{"formula": "MoWTaTi", "sg": "No. 47", "xc": "DFT-HSE06", "volume [Å³ per atom]": 16}
{"formula": "CdCs2O2", "sg": "No. 139", "xc": "DFT-r2SCAN", "energy of formation [eV per atom]": -1.2}
{"formula": "Ag2Se", "sg": "No. 63", "xc": "DFT (LDA)", "density of states within about 0.2 eV of the Fermi level [states/eV per atom]": 0.169}
{"formula": "BiSn6Au3Sb2", "sg": "No. 12", "case": "-1.5% axial strain in the [001] direction", "xc": "DFT-r2SCAN", "density of states within about 0.4 eV of the Fermi level [states/eV per atom]": 0.430}
{"formula": "BeCdGeS4", "sg": "I-4", "xc": "MACE-MPA-0+D3(BJ) (machine-learned potential)", "energy of formation [eV per atom]": -0.7}
{"formula": "CuSr2O2F2", "sg": "No. 139", "xc": "DFT-r2SCAN", "energy of formation [eV per atom]": -2.9}
{"formula": "SnCoLa2", "sg": "No. 160", "xc": "DFT-PBEsol", "bulk modulus [GPa]": 54}
{"formula": "MnO2", "sg": "No. 58", "case": "under an applied pressure of 4.5 GPa", "xc": "MACE-MPA-0 (machine-learned potential)", "remark": "doubtful", "volume [Å³ per atom]": 10, "experiment": "MnO2 (P42/mnm) at ambient pressure: volume 9.30 Å³/atom (diffraction)"}
{"formula": "Pd3Al", "sg": "No. 221", "xc": "HISS", "calculated band gap [eV]": 0.0}
{"formula": "CdZnFr2I6", "sg": "No. 164", "case": "lattice fixed to that of Fr2MgZnI6", "xc": "DFT-r2SCAN", "remark": "without LO-TO splitting", "top optical phonon [cm⁻¹]": 146}
{"formula": "C15 NbCr2", "sg": "Fd-3m", "case": "+1.6% uniaxial strain along [001]", "xc": "AM05", "volume [Å³ per atom]": 13, "experiment": "unstrained NbCr2 (Fd-3m): volume 14.13 Å³/atom (diffraction)"}
{"formula": "ReTa4", "sg": "No. 166", "xc": "OFR2", "volume [Å³ per atom]": 17}
{"formula": "Al3GaP3Sb", "sg": "No. 8", "case": "under an applied pressure of 1 GPa", "xc": "DFT-PBEsol", "remark": "without LO-TO splitting", "top optical phonon [cm⁻¹]": 428}
{"formula": "PtRuMoW", "sg": "No. 47", "xc": "DFT-PBEsol", "bulk modulus [GPa]": 323}
{"formula": "SnZrS3Se", "sg": "No. 12", "xc": "PET-OMAD-S (machine-learned potential)", "lowest optical phonon at the zone centre (negative if imaginary) [cm⁻¹]": 38.60}
{"formula": "ZnGeN2", "sg": "No. 122", "xc": "DFT-r2SCAN", "mean electron mass [electron masses]": 0.19}